{"formula": "Ba2PtSe", "sg": "R-3m", "xc": "MS2", "calculated lowest direct band-gap energy E_dir [eV]": 1.632}
{"formula": "InAl2NP2", "sg": "Cm", "xc": "HISS", "calculated lowest direct band-gap energy E_dir [eV]": 1.146}
{"formula": "AgBS2", "sg": "C2/c", "case": "-2% biaxial strain in the (001) plane", "xc": "PBEsol+D3(BJ)", "calculated lowest direct band-gap energy E_dir [eV]": 1.797}
{"formula": "ordered ZnS0.5Se0.5", "sg": "#160", "case": "-1% biaxial strain parallel to (0001)", "xc": "DD-RSH-CAM", "calculated lowest direct band-gap energy E_dir [eV]": 3.092}
{"formula": "Pb2Cd2S3Te", "sg": "#6", "case": "ε_[010] = +1.5%, uniaxial", "xc": "HISS", "calculated lowest direct band-gap energy E_dir [eV]": 2.390, "energy difference ΔE with respect to the unstrained lattice [meV/atom]": 0.811, "tension-positive uniaxial stress [GPa]": 0.566}
{"formula": "NaSr2LaSe4", "sg": "#10", "case": "with the lattice vectors of NaSr2LaS4", "xc": "RS-DDH+SOC", "calculated lowest direct band-gap energy E_dir [eV]": 2.257}
{"formula": "SrZrN2", "sg": "#166", "case": "(0001) plane strained biaxially by +3.6%, remaining dimensions unchanged", "xc": "r²SCAN0", "calculated lowest direct band-gap energy E_dir [eV]": 2.682}
{"formula": "MgZnO2", "sg": "R-3m", "xc": "HLE16", "calculated lowest direct band-gap energy E_dir [eV]": 4.216, "observed": "MgZnO2 (alloy, P63mc): band gap = 4.5 eV (film)"}
{"formula": "HgHBr", "sg": "P1", "xc": "r²SCAN50", "calculated lowest direct band-gap energy E_dir [eV]": 5.008}
{"formula": "Ba3AsCl3", "sg": "Pm-3m", "case": "on the lattice of Sr3AsCl3", "xc": "HSEsol", "calculated lowest direct band-gap energy E_dir [eV]": 0.965}
{"formula": "CaAgRhH6", "sg": "#216", "case": "ε_[001] = -0.75%, uniaxial", "xc": "DD-r²SCANH", "calculated lowest direct band-gap energy E_dir [eV]": 5.168}
{"formula": "BeCdZn2Te4", "sg": "Cm", "xc": "HSE06", "calculated lowest direct band-gap energy E_dir [eV]": 2.271}